Computed values

orthorhombic Al2BGaP4 in Amm2 | LAK (remark: doubtful: it includes the strain energy of another functional's geometry) | formation energy from the elements: -0.44 eV/atom
trigonal AlF6LiRb2 in P-3m1, -3% (11-20) biaxial strain, out-of-plane dimension fixed | r²SCAN (remark: without LO-TO splitting) | ω_max(Γ): 756 1/cm
tetragonal O2Si in I-4 | HSEsol | calculated direct band gap: 7.503 eV [expt.: O2Si (P42/mnm): optical gap 8.75 eV (single crystal, 290 K, optical absorption threshold)]
tetragonal Al4GaN5 in I4/m | PBEsol | incompressibility: 257 GPa
TiSe2 in Pnma | r²SCAN (remark: doubtful: it relaxed to a cell whose proportions differ from the given one's by over 8%) | atomic volume: 19.3 Å³ per atom [expt.: TiSe2 (P-3m1): volume 21.60 Å³/atom (diffraction)]
orthorhombic GePdSiZr in Pmn21 | PET-MAD-S 1.6 (machine-learned potential) | lowest Γ-point phonon frequency excluding acoustic modes (imaginary reported as negative): 74.68 1/cm
Sn2Ge5Si in P3m1 | r²SCAN-L | formation energy from the elements: 0.07 eV/atom
tetragonal PtTa in P4/nmm | PET-OMAD-S (machine-learned potential) | incompressibility: 242 GPa
monoclinic Ge3Sc4Si in Cm | PET-OMAD-S (machine-learned potential) | atomic volume: 18.3 Å³ per atom
MgAgNiAl in F-43m | PBEsol+DMFT | maximum long-time d-shell magnetic moment in the paramagnetic phase: 0.041 Bohr magnetons | largest equal-time local magnetic moment of any d shell: 0.903 Bohr magnetons | quasiparticle mass enhancement: 1.153
rhombohedral Bi3S12Sb3Sc2 in R3 | SevenNet-l3i5 (machine-learned potential) | formation energy from the elements: -0.65 eV/atom
monoclinic CdO2S2Zn3 in C2 | MACE-MPA-0+D3(BJ) (machine-learned potential) | atomic volume: 16.4 Å³ per atom
rhombohedral AlO3Sc in R-3 | PBEsol | elastic stiffness constant C33: 327.2 GPa | elastic stiffness constant C44: 106.8 GPa | Poisson's ratio (Voigt–Reuss–Hill average): 0.293 | polycrystalline longitudinal sound velocity: 9.271 km/s | aggregate shear-wave velocity V_S: 5.017 km/s | Debye temperature from elastic constants: 773.8 K [expt.: AlO3Sc (Pnma): transverse speed of sound 4.86 km/s (polycrystal, bulk density 4.15 g/cm3); AlO3Sc (perovskite, Pnma): longitudinal speed of sound 10.08 km/s (isotropic aggregate)]
CrSbF6 in R-3, +3% shear strain between [1-100] and [0001] | OFR2 | calculated E_g: 2.09 eV
rhombohedral GeSi7 in R3m | PBEsol | atomic volume: 20.3 Å³ per atom
rhombohedral GaIn3P2Sb2 in R3m, biaxial ε_∥ = +2.4%, (0001) plane | r²SCAN | lowest Γ-point phonon frequency excluding acoustic modes (imaginary reported as negative): 32.89 1/cm